First-principles data

With r²SCAN+D3(BJ), we obtain for rhombohedral CB4Cl6O in R3m, #160 a lattice constant a of 10.90 Å, a lattice constant c of 7.463 Å, a density of 1.843 g/cm³ and a mean distance to the nearest neighbour of 1.615 Å. When CB4Cl6O (R3m) is measured, a = 11.15, c = 7.586 Å (292 K, diffraction).

Calculations on tetragonal TiIrRhIn in I-4m2, #119 with PET-OMat-S (machine-learned potential) yield a lowest optical phonon at the zone centre (negative if imaginary) of 129.9 cm⁻¹.

Calculations on hexagonal Na3Sr3AsSb2 in P-62m, #189 (under 4.5 GPa) with r²SCAN yield a volume of 27.3 Å³ per atom.

Calculations on Nb5Pt in C2/m with PET-MAD-S 1.6 (machine-learned potential) yield a formation energy of -0.24 eV per atom.

With PBEsol, we obtain for orthorhombic Ta3W6NbNi2 in Immm, #71 a volume of 15.5 Å³ per atom.

Calculations on trigonal PbAg2S2 in P-3m1, #164 with r²SCAN yield a calculated band gap of 0.65 eV.

Calculations on hexagonal Ta4Nb3 in P6/mmm, #191 (-1.2% isotropic strain within the (0001) plane) with LDA yield a calculated band gap of 0.00 eV.

Calculations on Y3ZnAlIn in I4/mmm with WC yield a calculated band gap of 0.00 eV.

Calculations on LaSH in P-6m2 with LDA yield a lowest optical phonon at the zone centre (negative if imaginary) of 213.0 cm⁻¹.

Calculations on AlAsSiS in P3m1 with r²SCAN+rVV10 yield a volume of 22.6 Å³ per atom.

Calculations on hexagonal Ge2Bi2Te5 in P-3m1, #164 with r²SCAN+rVV10 yield a density of 7.126 g/cm³, a mean distance to the nearest neighbour of 3.010 Å, a lattice constant a of 4.301 Å, a lattice constant c of 17.48 Å and a mean distance from the Bi site to its 6 nearest neighbours of 3.151 Å. As measured, Ge2Bi2Te5 (P-3m1) has a density of 7.244 g/cm³ (trigonal, from X-ray cell) and a = 4.299 Å (powder X-ray diffraction).

With M06-SX, we obtain for rhombohedral YSc2AlN4 in R-3m, #166 (-1.6% isotropic strain within the (10-10) plane) a calculated band gap of 1.35 eV.

Calculations on orthorhombic MnFeB2 in Amm2, #38 (+4.5% isotropic strain within the (001) plane) with HISS (remark: doubtful) yield a volume of 9.4 Å³ per atom.

Calculations on monoclinic Zn2HgO3 in C2/m, #12 with CAM-B3LYP+SOC yield a calculated band gap of 4.96 eV.

With HSE06, we obtain for trigonal WTiC2 in P31m, #157 a bulk modulus of 262 GPa.

With MS0, we obtain for trigonal TaTi3C2N2 in P3m1, #156 a density of states within about 0.2 eV of the Fermi level of 0.289 states/eV per atom.

With MACE-MPA-0 (machine-learned potential), we obtain for tetragonal WPtHg in P4/nmm, #129 an elastic constant C11 of 258.6 GPa, an elastic constant C12 of 110.9 GPa, an elastic constant C13 of 87.11 GPa, an elastic constant C33 of 138.7 GPa and an elastic constant C44 of -8.35 GPa.

Calculations on orthorhombic CsHO in Cmc21, #36 with r²SCAN yield a density of 4.472 g/cm³, a mean distance to the nearest neighbour of 1.643 Å, a lattice constant a of 4.335 Å, a lattice constant b of 11.43 Å, a lattice constant c of 4.492 Å and a mean distance from the Cs site to its 11 nearest neighbours of 3.141 Å.

With PBEsol, we obtain for BaCuAuF6 in C2 a lowest optical phonon at the zone centre (negative if imaginary) of 55.96 cm⁻¹.

Calculations on rhombohedral NaZr2PTe2 in R-3m, #166 with TPSS (remark: doubtful: it includes the strain energy of another functional's geometry) yield a formation energy of -1.21 eV per atom.

With PBEsol, we obtain for orthorhombic Sc2Al2AsS3 in Imm2, #44 a density of states within about 0.4 eV of the Fermi level of 0.507 states/eV per atom, a shear modulus (Hill average) of 33.07 GPa, a Young's modulus (Hill average) of 86.58 GPa, a highest zone-centre vibration of the computed cell of 320.9 cm⁻¹, an energy of mixing from Sc4AsS3 and Al4AsS3 in the I4/mmm structure of 93.98 meV/atom and a Poisson's ratio (Hill average) of 0.309.

With AM05, we obtain for tetragonal V2Ru3Cu in P4/mmm, #123 a volume of 12.9 Å³ per atom.

Calculations on tetragonal SrScSb in I4/mmm, #139 with PBEsol yield a bulk modulus of 47 GPa.

Calculations on monoclinic Ba2La2O5 in C2/m, #12 with PBEsol yield a lowest optical phonon at the zone centre (negative if imaginary) of 69.05 cm⁻¹.